Simulation summary

## Cs2NaInI4 in P2/m
CAM-B3LYP results
computed band gap: 6.1 eV

## Ga3BiSeTe5 in Cm, on the lattice of BiSb3SeTe5
DFT-HSE06 results
computed band gap: 0.3 eV

## CrTiSi2C4 in P3m1
DFT-PBEsol results
computed band gap: 0.0 eV

## SrZn2O3 in Immm
PBEsol+D3 results
computed band gap: 1.4 eV

## tetragonal calcium tungstate, -0.75% biaxial strain in the (001) plane
DFT (LDA) results
computed band gap: 3.9 eV

## Rh3Ir in Pm-3m
DFT-HSE06 results
computed band gap: 0.0 eV

## orthorhombic silicon disulfide
rMS-RPBEl results
computed band gap: 3.3 eV

## SrMgPtGe2 in I-4m2
DFT-HSE06 results
computed band gap: 0.0 eV

## Pb6S5Se in P-3m1
DFT-HSE06 results
computed band gap: 0.8 eV

## zinc sulfide in P63mc
DFT-HSE06 results
computed band gap: 3.3 eV
measured: ZnS (phase not stated): band gap 3.66 eV (300 K, direct)

## molybdenum triselenide in Imma
HISS results
computed band gap: 0.0 eV

## Sr2CrNbO6 in C2/m
PBEsol+DMFT results
remark: not the ground state
computed band gap: 2.4 eV
measured: Sr2CrNbO6 (Fm-3m): band gap 2.36 eV (diffuse reflectance)

## HgAl2Se2 in R-3m, on the lattice of HgGa2Se2
MN15 results
computed band gap: 3.5 eV

## Cs2H2SSe in P1
DD-RSH-CAM results
computed band gap: 5.6 eV

## La2Y2PSbBi2 in P2/m, +2.4% biaxial strain in the (100) plane, other dimensions held
DFT-HSE06 results
computed band gap: 0.0 eV

## Be2HgZnSe4 in Cm, +1.8% shear strain between [100] and [010]
GLLB-SC results
computed band gap: 2.0 eV

## ordered GaP0.5As0.5 in Pmc21
PBEsol+D3(BJ) results
computed band gap: 1.0 eV
measured: GaP0.5As0.5 (alloy, F-43m): band gap 2.0 eV (300 K)

## zirconium monotelluride in P4/nmm
HISS results
computed band gap: 0.0 eV

## Ni7Zn in Fm-3m
OFR2 results
computed band gap: 0.0 eV

## BaAg5 in F-43m
DFT-HSE06 results
computed band gap: 0.0 eV

## Mg6SSe2Te3 in Pm
DFT-HSE06 results
computed band gap: 2.8 eV

## AlZr3 in P-6m2
DFT-PBEsol results
computed band gap: 0.0 eV
measured: AlZr3 (Pm-3m): band gap 0 eV (a metal, no gap)

## Sr4Zn2SbAsBi2 in Cm
optB88-vdW results
remark: doubtful: the gap is so narrow that the bands may be crossed or inverted
computed band gap: 0.1 eV

## orthorhombic copper germanate in Pmma, -1% uniaxial strain along [010]
r2SCAN+D3(BJ) results
remark: not the ground state
computed band gap: 1.0 eV
measured: unstrained CuGeO3 (Pmma): optical gap 3.5 eV (roughly, at an unstated temperature, from the absorption edge)

## HgSbO2I in P21/m
HSE06+D3 results
computed band gap: 2.6 eV

## CdCN2 in R-3m
revPBE0 results
computed band gap: 4.4 eV

## SrAg2Te2 in I4/mmm
r2SCAN+D3(BJ) results
computed band gap: 1.0 eV

## Mn2B in I4/mcm, +2% biaxial strain in the (100) plane
HSEsol results
computed band gap: 0.0 eV
measured: unstrained Mn2B (phase not stated): band gap 0 eV (a metal, no gap)

## Cd5HgS2Te4 in P3m1
DFT-HSE06 results
computed band gap: 0.7 eV

## In2AlP2Sb in P3m1
rSCAN results
computed band gap: 0.6 eV

## Sr2ZnO2Br2 in C2/m, +1% biaxial strain in the (100) plane, other dimensions held
DFT-HSE06 results
computed band gap: 5.0 eV

## MgAl2Te4 in R-3m
DFT (LDA) results
computed band gap: 0.5 eV